DFT results

At the r²SCAN level, Sn2Si3C4Ge in Cm, No. 8 shows a formation energy of 0.43 eV/atom.
At the GGA-PBEsol level, AlGaInSb3 in P3m1, No. 156 shows a formation energy of -0.09 eV/atom.
At the GGA-PBEsol level, Ni2AgIn3 in Cmmm shows a formation energy of -0.14 eV/atom.
According to GGA-PBE, Al4InAsSb4 in R3m, No. 160 has a formation energy of -0.18 eV/atom.
According to MACE-MPA-0 (machine-learned potential), Sn4Pb in I-4m2, No. 119 has a formation energy of 0.08 eV/atom.
According to GGA-PBEsol, TiPdSi2 in Pmc21 has a formation energy of -0.56 eV/atom.
At the r²SCAN level, CuRu3 in P-6m2, No. 187 (remark: doubtful: it includes the strain energy of another functional's geometry) shows a formation energy of 0.12 eV/atom.
According to GGA-PBE, AlMo4CP2 in P-3m1, No. 164 has a formation energy of -0.26 eV/atom.
According to GGA-PBE, WSnO5 in Pmn21, No. 31 (remark: doubtful: it includes the strain energy of another functional's geometry) has a formation energy of -1.78 eV/atom.
According to r²SCAN, ordered Zr0.5Hf0.5N in P4/mmm, No. 123 has a formation energy of -1.91 eV/atom.
According to GGA-PBEsol, Co5PtFeMn in Pmmm, No. 47 has a formation energy of 0.01 eV/atom.
According to MACE-MPA-0 (machine-learned potential), SrBaAs4O12 in P2/m, No. 10 has a formation energy of -1.92 eV/atom.
According to rSCAN, rock-salt TiC in Fm-3m, No. 225 has a formation energy of -1.03 eV/atom. Measurements on it find a formation enthalpy of -184.1 kJ/mol (298.15 K, oxygen bomb calorimetry).
At the PET-OMAD-S (machine-learned potential) level, Cd3SeTe2 in P3m1 shows a formation energy of -0.43 eV/atom.
According to vdW-DF-cx, HgZnRb4Cl8 in Pm, No. 6 has a formation energy of -1.85 eV/atom.
According to PBE+D3(BJ), Sn3ZnO4 in P4mm, No. 99 has a formation energy of -1.26 eV/atom.
At the GGA-PBEsol level, WMoN2 in P3m1 shows a formation energy of -0.50 eV/atom.
At the LDA level, Mg2SiO4 in I4/mmm, No. 139 shows a formation energy of -2.72 eV/atom. In the lab, Mg2SiO4 (forsterite, Pnma) shows a formation enthalpy of -2174.4 kJ/mol (298 K, assessed for consistency with phase equilibria).
According to GGA-PBE, ordered Mg0.5Zn0.5O in R3m, No. 160 has a formation energy of -2.07 eV/atom.
At the revPBE level, NaNbO2 in P-3m1 (remark: doubtful: it includes the strain energy of another functional's geometry) shows a formation energy of -1.52 eV/atom.
According to TPSS, NiPtFeMn in Pmmm, No. 47 (remark: doubtful: it includes the strain energy of another functional's geometry) has a formation energy of -0.13 eV/atom.
At the PET-OMat-S (machine-learned potential) level, Mn2CaS3 in P-3m1, No. 164 shows a formation energy of -1.03 eV/atom.
According to GGA-PBEsol, willemite-II Si3N4 has a formation energy of -1.19 eV/atom. As measured, Si3N4 (P63) has a formation enthalpy of -828 kJ/mol, or -1.226 eV/atom (powder, 298.15 K, fluorine combustion calorimetry).
At the LDA level, InCr2 in I4/mmm, No. 139 (remark: doubtful: it includes the strain energy of another functional's geometry) shows a formation energy of 0.27 eV/atom.
At the rev-vdW-DF2 level, Ga3B3N4As2 in P3m1 shows a formation energy of 0.22 eV/atom.
According to MS2, Zn17La2 in R-3m, No. 166 (remark: doubtful: it includes the strain energy of another functional's geometry) has a formation energy of -0.27 eV/atom. In experiments on it, the formation enthalpy is -473.2 kJ/mol (powder, 298 K, solution calorimetry in liquid tin).
At the revPBE level, TiZr2HfO8 in Pmm2, No. 25 (remark: doubtful: it includes the strain energy of another functional's geometry) shows a formation energy of -3.07 eV/atom.
At the MACE-MPA-0 (machine-learned potential) level, CuSe in P63mc, No. 186 (remark: doubtful: it includes the strain energy of another functional's geometry) shows a formation energy of -0.11 eV/atom. In experiments on CuSe (P63/mmc), the formation enthalpy is -39.5 kJ/mol (298 K).
According to GGA-PBE, Ni2OTe in P21/m, No. 11 has a formation energy of -0.22 eV/atom.
According to GGA-PBE, CaCs2Cl4 in I4/mmm, No. 139 (remark: doubtful: it includes the strain energy of another functional's geometry) has a formation energy of -2.22 eV/atom.
According to GGA-PBE, Mn3Ca2Ge2 in Pmma, No. 51 has a formation energy of -0.19 eV/atom.
According to PET-OMat-S (machine-learned potential), BeCdSSe in Cm, No. 8 has a formation energy of -0.70 eV/atom.